Formula, Symmetry, Case, measured, Functional, Atomic volume [Å³ per atom]
cubic zirconium carbide, -, -, "volume 12.98 Å³/atom (298 K, diffraction)", PBE, 13
AgAlCu₂, "Fm3̄m, no. 225", -, -, PBEsol, 14
Sn3Ge3N8, P-6, -, -, SevenNet-l3i5 (machine-learned potential), 15
NbO₈ScTaY, "P2, no. 3", "ε_[001] = -1.2%, uniaxial", -, PBEsol, 12
InGa3Se4, P3m1, -, -, PET-OMAD-S+D3(BJ) (machine-learned potential), 24
CrF₁₀MnRb₂, "Pmc2₁, no. 26", -, -, PBE+U, 17
monoclinic gallium(III) selenide, -, "biaxial ε∥ = -0.75%, (001) plane", unstrained Ga2Se3 (Cc): volume 24.56 Å³/atom (diffraction), PBEsol, 24
GeN₂OSi, "P2₁, no. 4", -, -, LDA, 13
ordered Si₀.₅Ge₀.₅, "R3m, no. 160", "biaxial ε∥ = -0.5%, (112̄0) plane", -, PET-OMat-S (machine-learned potential), 22
Al₂As₃Ga, "I4̄m2, no. 119", "ε_[001] = +2%, uniaxial", -, PBE+D3(BJ), 23
LaYCo4Au4As4, Pm, +1% uniaxial strain along [100], -, MACE-MPA-0 (machine-learned potential), 17
FeGe₂LaPt, "I4̄m2, no. 119", "biaxial ε∥ = +1.5%, (001) plane", -, MACE-MPA-0 (machine-learned potential), 19